Compound	Symmetry	Case	Functional	Remark	Result	experiment
t-tellurium	-	(0001) surface plane, thickness t = 4.0 Å	PBE	-	E_vac − EF 4.1 eV	Te (P3121): work function 4.7 eV (polycrystal, preferred literature value)
InSb	P3m1	Zn substituting for In, 1 in 18	PBEsol	-	theoretical gap between the highest occupied and lowest unoccupied levels 0.000 eV	-
ilmenite zinc metastannate	-	-	HSE06@PBE	-	theoretical band gap 3.0 eV	band gap 3.7 eV (powder, optical absorption)
tetragonal ScZr2C3	I4/mmm	(001) surface plane, thickness t = 6.9 Å	PBE	-	E_vac − EF 4.6 eV	-
RuCoGeSi	-	(100)-oriented slab, film thickness ~14 Å, plane indexed on the ordered lattice, Pb replacing the outermost Ge atoms	PBE	-	magnetic moment 0.1 μB/atom	-
rhombohedral ScCdInO4	R3m	(11-20) surface plane, thickness t = 8.5 Å	PBEsol	-	ionization energy 5.4 eV	-
pseudocubic cadmium indium selenide	-	Cl(Se) defect, substitution level 1/16	LDA	-	theoretical largest energy gap near the Fermi level 0.711 eV; theoretical gap between the highest occupied and lowest unoccupied levels 0.000 eV	undoped CdIn2Se4 (P-42m): band gap 1.55 eV (photocurrent spectral response in a photoelectrochemical cell)
rhombohedral MnNiTi2O6	R3	-	PBEsol+U	not the ground state	magnetic moment 0.7 μB/atom	-
triclinic SnGeSi22	P1	-	PET-OMAD-S (machine-learned potential)	-	bulk modulus B 84 GPa	-
monoclinic digallium triselenide	-	Vac(Ga) (q = 0) defect (site 2 of 2), supercell size: 30 atoms	LDA	doubtful: the moment doesn't fit the electron count, so bands are partly filled on this k-mesh	cell spin magnetic moment 0.853 μ_B; maximum local spin moment 0.285 μ_B	-
rock-salt MgSe	Fm-3m	(110) surface, 3.9 Å film	PBE	-	mean distance to the closest neighbouring atom 2.518 Å; slab thickness d between the centres of the outermost atoms 2.359 Å; shortest interatomic contact 2.518 Å	-
orthorhombic Cs3HF2	Immm	-	r2SCAN	-	cell volume per atom 29 A^3/atom	-